{"compound": "AuHf₂", "space_group": "I4/mmm", "method": "OFR2", "E_f [eV/atom]": -0.44}
{"compound": "ureyite (CrNaO₆Si₂)", "method": "optB86b-vdW", "cell parameter a [Å]": 9.629, "unit-cell parameter b [Å]": 8.711, "lattice parameter c [Å]": 5.280, "angle β between lattice vectors a and c [degrees]": 107.23, "expt.": "a = 9.567, b = 8.695, c = 5.263 Å (10 K, neutron powder diffraction, on the paper's own axes)"}
{"compound": "cubic Cl₂Sr", "method": "SCAN", "V/N [A^3/atom]": 27.9, "expt.": "volume = 28.23 Å³/atom (diffraction)"}
{"compound": "γ′-AlNi₃", "method": "AM05", "magnetic moment per atom [μ_B/atom]": 0.17, "expt.": "saturation moment per atom = 0.0575 μB (L12)"}
{"compound": "BaF₄Mn", "space_group": "Cmc2₁", "method": "rVV10", "V/N [A^3/atom]": 16.0, "expt.": "volume = 15.93 Å³/atom (245 K, diffraction)"}
{"compound": "α-MoSi₂", "space_group": "I4/mmm", "method": "DFT (PBEsol)", "cell parameter a [Å]": 3.190, "lattice parameter c [Å]": 7.820, "expt.": "a = 3.206, c = 7.846 Å (C11b)"}
{"compound": "Nd₂O₇Ti₂", "space_group": "P2₁", "method": "HSEsol", "cell parameter a [Å]": 7.600, "unit-cell parameter b [Å]": 5.427, "lattice parameter c [Å]": 12.961, "angle β between lattice vectors a and c [degrees]": 98.50, "expt.": "a = 7.67, b = 5.46, c = 12.99 Å (on the paper's own axes)"}
{"compound": "hexagonal AlO₃Y", "method": "HSE06+D3", "calculated direct gap Eg^dir [eV]": 5.87}
{"compound": "La₂S₅Zr", "space_group": "Pnma", "method": "RPBE", "V/N [A^3/atom]": 22.9, "expt.": "volume = 21.71 Å³/atom (100 K, diffraction)"}
{"compound": "CsCl-type RhY", "method": "DFT (PBEsol)", "V/N [A^3/atom]": 19.4, "expt.": "volume = 19.77 Å³/atom (diffraction)"}
{"compound": "B₄Mn", "space_group": "P2₁/c", "method": "optB88-vdW", "cell parameter a [Å]": 5.468, "unit-cell parameter b [Å]": 5.348, "lattice parameter c [Å]": 5.497, "angle β between lattice vectors a and c [degrees]": 115.07, "expt.": "a = 5.476, b = 5.367, c = 5.502 Å (monoclinic, Peierls-distorted, single crystal, 300 K, P21/c setting, single-crystal X-ray diffraction, on the paper's own axes)"}
{"compound": "trigonal Se", "method": "DFT (PBEsol)", "ε∞": 23.4, "expt.": "electronic permittivity = 12.8 (trigonal, along c)"}